| Compound | Symmetry | Case | Functional | Remark | Highest optical phonon frequency at Γ [cm^-1] | expt. |
|---|---|---|---|---|---|---|
| L12 Au3Pd | - | uniaxially strained by +3% along [001] | EAM (force field) | without LO-TO splitting | 146 | - |
| Li2O | Fm-3m | - | rigid-ion Morse (force field) | without LO-TO splitting | 561 | highest zone-centre phonon = 520 cm⁻¹ (antifluorite, powder, Raman spectroscopy) |